With r²SCAN+rVV10, we obtain for K1 Sb1 Sn2 Te4 (space group P2/m) (no spin) a formation energy per atom of -0.4 eV atom⁻¹.
With r²SCAN+rVV10, for the best-conducting or the mean polarisation, we obtain for BaAcTe2F3 (space group P4mm) a first plasmon energy Ep (best-conducting or mean polarisation) of 3.12 eV.
Calculations on NaVO3 (space group Ama2) with DFT (r2SCAN) yield a theoretical bandgap energy of 3.7 eV. When NaVO3 (C2/c) is measured, the band gap is 3.1 eV (powder, 295 K, diffuse reflectance).
Calculations on Au1 Pt1 Sn2 (space group P-3m1) with DFT (r2SCAN) yield an intrinsic resistivity at 300 K of 20 μΩ cm.